First-principles data

[PW91] lithium silver chloride Li₂AgCl₃ (Immm, #71), (010) surface, thickness t = 7.9 Å (remark: doubtful: it includes the strain energy of another functional's geometry): γ_surf = 0.09 J/m^2
[PBE] LaCuOS(11-20) surface (P-6m2, #187), thickness t = 6.0 Å: γ_surf = 0.31 J/m^2
[PBE+D3(BJ)] β-InSe, 2D slab, 2L: electron affinity χ = 4.60 eV; vs experimental value: InSe (layered, R3m): electron affinity = 4.45 eV (few layers)
[PBE] Ga₆PAs₅ (P3m1, #156), beryllium-on-gallium substitution (Be_Ga) (site 4 of 6), on 1 of 18 sublattice sites (remark: doubtful): substitution energy = 0.77 eV
[r²SCAN] Ta (Im-3m), (110) surface, 13.9 Å film: density of electronic states g(E) within roughly 0.2 eV on either side of the Fermi level = 1.223 states/eV per atom
[PBE] NbSiAs(100) surface (P4/nmm, #129), thickness t = 5.2 Å: density of electronic states g(E) within roughly 0.2 eV on either side of the Fermi level = 0.814 states/eV per atom
[r²SCAN] Co3Cu3Cd2N2 (P-4m2), Mn substituting for Cu (site 2 of 2), 16.7% Mn: density of electronic states g(E) within roughly 0.4 eV on either side of the Fermi level = 0.401 states/eV per atom, near-E_F spin polarization = -39.37 %, cell spin magnetic moment = 9.54 μ_B, largest local magnetic moment (spin contribution) = 2.852 μ_B
[PBE] beta-Sn₃N₄(0001) surface (P6₃/m, #176), thickness t = 3.5 Å: γ_surf = 0.79 J/m^2
[r²SCAN] Ta₄BC (I422, #97) (remark: doubtful): formation energy referenced to the I4/mcm phases of Ta₂B and Ta₂C = -1.534 meV per atom
[r²SCAN] titanium cobalt nickel silicide TiCo₂NiSi₂ (Pmc2₁, #26), aluminum-on-silicon substitution (Al_Si) (next to 5 Co, 3 Ni, 2 Si and 2 Ti), doped with 25% aluminum: density of electronic states g(E) within roughly 0.4 eV on either side of the Fermi level = 0.605 states/eV per atom
[r²SCAN] LaYCl6 (P-6), neutral Li interstitial, 24-atom cell, from the pure elements (remark: doubtful: it includes the strain energy of another functional's geometry): E_f = 0.04 eV
[PBE] Si-III(001) surface, 10.0 Å thick hydrogen-passivated film: electron affinity χ = 3.88 eV
[HSEsol] wurtzite InAs (P63mc), (11-20) surface, 10.7 Å film: electron affinity χ = 4.08 eV; vs experimental value: InAs (F-43m): electron affinity = 4.9 eV
[LDA] SiTiN₂(11-20) surface (R-3m, #166), thickness t = 8.3 Å: density of electronic states g(E) within roughly 0.2 eV on either side of the Fermi level = 0.404 states/eV per atom
[PBEsol] MgCd2C3N6 (C2/m): hole conductivity effective mass (directional harmonic mean) = 0.869 m₀, isotropic shear modulus μ (Hill approximation) = 26.47 GPa, Hill-averaged Young's modulus = 72.92 GPa, ω_max(Γ) of the simulation cell = 2073 cm⁻¹, formation energy referenced to the R-3m phases of MgCN₂ and CdCN₂ = 3.400 meV per atom, Poisson's ratio ν_H in the Hill approximation = 0.377
[PBE] VN (F-43m), (110) surface, 13.8 Å film: γ_surf = 1.41 J/m^2
[MS2] filled skutterudite LaFe₄Sb₁₂, ruthenium-on-iron substitution (Ru_Fe), doped with 12.5% ruthenium (remark: doubtful): density of electronic states g(E) within roughly 0.4 eV on either side of the Fermi level = 0.234 states/eV per atom, near-E_F spin polarization = -72.30 %
[vdW-DF-cx] palladium platinum germanide Pd₅PtGe₃ (Amm2, #38), (010) surface, thickness t = 5.8 Å: density of electronic states g(E) within roughly 0.2 eV on either side of the Fermi level = 0.307 states/eV per atom
[PBEsol] Li2CrF6 (P42/mnm), (100) surface, 9.1 Å film: electron work function = 7.84 eV
[vdW-DF-cx] β-ZrNCl, 2D slab, 2L: valence band maximum below the vacuum level = 6.69 eV
[PET-MAD-S 1.6 (machine-learned potential)] magnesium copper indium sulfide MgCuIn₄S₈ (F-43m, #216): formation energy = -0.83 eV/atom
[r²SCAN] Cs₂PtH₃F₃(110) surface (Fmm2, #42), thickness t = 12.4 Å: electron affinity χ = 2.78 eV
[WC] AuCuSn2 (Pnnm), (010) surface, 14.4 Å film: electron work function = 4.22 eV
[AM05] Si₂GeSn(11-20) surface (P3m1, #156), 8.2 Å thick hydrogen-passivated film: valence band maximum below the vacuum level = 4.54 eV
[PET-OMat-S (machine-learned potential)] LaRe2SiC (Cmcm): formation energy = -0.44 eV/atom
[PBE] C, substitutional nitrogen dopant (N_C) in a sheet, doped with 12.5% nitrogen: calculated energy separation between the highest filled and lowest empty states = 0.000 eV
[PBEsol] HfWNi4, (100) film, about 8 Å thick ({001} on the underlying tetragonal axes): length of lattice vector a = 3.122 Å, length of lattice vector b = 6.361 Å, avg. NN distance r_NN = 2.501 Å, thickness t measured between outermost atomic centres = 6.371 Å
[PBEsol+D3] Ga2AlP2As (P3m1), C substituting for As, 1 in 4 (remark: doubtful): cell spin magnetic moment = 0.000 μ_B, largest local magnetic moment (spin contribution) = 0.000 μ_B
[PBE+D3(BJ)] BiAsSb₂S₂Te₄ (Cm, #8): ρ_calc = 6.368 g cm⁻³, avg. NN distance r_NN = 2.742 Å, length of lattice vector a = 19.76 Å, length of lattice vector b = 4.111 Å, cell parameter along the c axis = 7.117 Å, angle β between the conventional lattice vectors a and c = 96.15 °
[PBE] LaSi₂TaO₈ (I-4m2, #119) (remark: doubtful): CBM effective mass = 2.25 m₀
[optB88-vdW] L12 Pt₃In (Pm-3m, #221): density of electronic states g(E) within roughly 0.4 eV on either side of the Fermi level = 0.660 states/eV per atom
[PBE+D3(BJ)] indium gallium aluminum phosphide In₃Ga₂AlP₆ (P3m1, #156), germanium-on-phosphorus substitution (Ge_P) (site 3 of 6), doped with 5.56% germanium: calculated largest gap near E_F = 0.337 eV, calculated energy separation between the highest filled and lowest empty states = 0.000 eV